{"formula": "InGaZnO4", "sg": "R3m", "case": "(11-20) surface, 8.2 Å film", "xc": "PBEsol", "electron affinity [eV]": 4.63}
{"formula": "Sn2SSe", "sg": "P21/m, No. 11", "case": "nanosheet, 1 monolayer", "xc": "PBE0@PBE", "electron affinity [eV]": 2.85}
{"formula": "AgInSe2", "sg": "P4/nmm", "case": "(100) surface, 3.9 Å film", "xc": "r2SCAN", "electron affinity [eV]": 4.43}
{"formula": "Ge3Si(11-20) slab", "sg": "P3m1, No. 156", "case": "slab thickness 10.0 Å, H-passivated", "xc": "PBE", "electron affinity [eV]": 3.44}
{"formula": "In3Al2GaP3As3(010) slab", "sg": "Cm, No. 8", "case": "6.1 Å thick", "xc": "r2SCAN", "electron affinity [eV]": 4.71}
{"formula": "As4P3Br3", "case": "nanosheet", "xc": "PBE", "remark": "doubtful", "electron affinity [eV]": 4.53}
{"formula": "rhombohedral chromium(III) chloride", "case": "nanosheet, 1 monolayer", "xc": "LAK", "electron affinity [eV]": 4.84}
{"formula": "InAl3AsBi3(010) slab", "sg": "Cm, No. 8", "case": "8.9 Å thick", "xc": "r2SCAN+rVV10", "electron affinity [eV]": 3.92}
{"formula": "Sn2SSe3", "sg": "Pm", "case": "sheet, 2 layers", "xc": "PBE+D3(BJ)", "remark": "doubtful", "electron affinity [eV]": 5.38}
{"formula": "CdI2-type magnesium iodide", "case": "nanosheet, number of layers: 3", "xc": "LDA+SOC", "electron affinity [eV]": 3.11}
{"formula": "rutile tin dioxide(001) slab", "case": "6.4 Å thick", "xc": "PBE+D3", "electron affinity [eV]": 6.25, "experimental value": "SnO2 (P42/mnm): electron affinity = 4.8 eV"}
{"formula": "WMoS4", "case": "neutral S-on-Mo antisite in a sheet, 36-atom cell", "xc": "PBE", "electron affinity [eV]": 4.99}
{"formula": "Sc2Ge2S5", "sg": "P-3m1, No. 164", "case": "nanosheet, 1 monolayer", "xc": "LDA", "electron affinity [eV]": 5.30}
{"formula": "LiScS2(11-20) slab", "sg": "P-6m2, No. 187", "case": "17.4 Å thick", "xc": "HSE03", "electron affinity [eV]": 3.43}
{"formula": "Cu2GaInO4", "sg": "P-3m1", "case": "(11-20) surface, 6.3 Å film", "xc": "PBEsol", "electron affinity [eV]": 4.37}
{"formula": "orthorhombic germanium monosulfide", "case": "nanosheet, 1 monolayer", "xc": "HSE06@PBE", "electron affinity [eV]": 3.04, "experimental value": "GeS (Pnma): electron affinity = 4.11 eV (photoemission ionisation energy minus band gap)"}
{"formula": "Na2PtH6(110) slab", "sg": "Fm-3m, No. 225", "case": "10.2 Å thick", "xc": "r2SCAN", "electron affinity [eV]": 2.41}
{"formula": "silica", "case": "(0001) thin film, ca. 9 Å thick", "xc": "revTPSS", "electron affinity [eV]": 4.59}
{"formula": "BAlN2", "case": "(11-20) thin film, slab thickness of about 9 Å, indexed in the ordered cell, Al atoms nearest the surface replaced with Sb", "xc": "LDA", "electron affinity [eV]": 2.15}
{"formula": "beta-GaAlO3(100) slab", "sg": "C2/m, No. 12", "case": "5.9 Å thick", "xc": "PBE", "electron affinity [eV]": 3.88}
{"formula": "CsKS", "sg": "F-43m", "case": "(110) surface, 8.2 Å film", "xc": "PBEsol", "electron affinity [eV]": 1.61}
{"formula": "ilmenite magnesium titanate(0001) slab", "case": "4.6 Å thick", "xc": "PBE+U", "electron affinity [eV]": 1.30}
{"formula": "Sn2SeS3", "case": "nanosheet", "xc": "PBE", "electron affinity [eV]": 5.29}
{"formula": "Mg3SSeTe(100) slab", "sg": "Imm2, No. 44", "case": "4.3 Å thick", "xc": "PBE+D3(BJ)", "remark": "doubtful: the cells may differ in a second way, such as a distortion that only some of them made, so their differences needn't come from the stated change", "electron affinity [eV]": 2.69}